Q: What does r²SCANh give for As3 Cs5 Sr2 (space group I4/mmm)?
A: The computed smallest direct gap is 0.809 eV.

Task: estimate the LAK result for S5 Se2 Zn7 (space group I-4m2) (+3.38% shear strain between [001] and [100]).
Answer: computed smallest direct gap 2.827 eV

Q: What does HSE give for LaTaO₄ (lanthanum orthotantalate) (space group P-4m2)?
A: The computed smallest direct gap is 4.117 eV.

Task: estimate the optB88-vdW result for Y6ScAlN8 (space group R-3m).
Answer: computed smallest direct gap 0.874 eV

Task: estimate the PBE+D3(BJ) result for Hf3 O8 Sn1 (space group P-3m1).
Answer: computed smallest direct gap 2.387 eV

Q: What does GGA-PBE give for S1 Te1 Zn2 (space group P-4m2) (-0.75% biaxial strain in the (110) plane)?
A: The computed smallest direct gap is 0.895 eV.

Q: What does PBE0@PBE give for Cd3 S2 Se1 (space group P3m1) (-1.5% biaxial strain in the (0001) plane)?
A: The computed smallest direct gap is 2.143 eV.

Q: What does r²SCAN+rVV10 give for O6 Pb2 Sn1 Ti1 (space group P4/mmm)?
A: The computed smallest direct gap is 2.190 eV.

Q: What does GW (G₀W₀@PBEsol) give for Al1 As1 Ga1 Sb1 (space group R3m)?
A: The computed smallest direct gap is 1.075 eV.

Task: estimate the HSE06@PBE result for Al2 Lu1 O6 Y1 (space group Fm-3m).
Answer: computed smallest direct gap 4.807 eV

Task: estimate the GW (G₀W₀@PBE) result for ZnSnO₃ (zinc tin trioxide) (space group R32) (+2.4% biaxial strain in the (0001) plane).
Answer: computed smallest direct gap 2.271 eV
Measurements on unstrained ZnSnO3 (R-3) find an optical gap of 3.7 eV (at an unstated temperature, by optical absorption).

Q: What does revPBE give for Hg2 Se1 Te1 (space group P3m1) (+1% uniaxial strain along [11-20]) (remark: doubtful: the gap is so narrow that the bands may be crossed or inverted)?
A: The computed smallest direct gap is 0.015 eV.

Task: estimate the HSE06@PBE result for Ge1 Se4 Sn1 (space group I-4) (+1.5% biaxial strain in the (001) plane, other dimensions held).
Answer: computed smallest direct gap 2.231 eV

Q: What does GW (G₀W₀@PBE) give for Ge1 O4 Si1 (space group Cmmm) (+0.75% uniaxial strain along [100])?
A: The computed smallest direct gap is 5.487 eV.

Task: estimate the r²SCAN result for W3TeO12 (space group Pmm2).
Answer: computed smallest direct gap 1.792 eV

Q: What does GW (G₀W₀@PBE) give for Mg3 O4 Zn1 (space group Pm-3m)?
A: The computed smallest direct gap is 5.496 eV.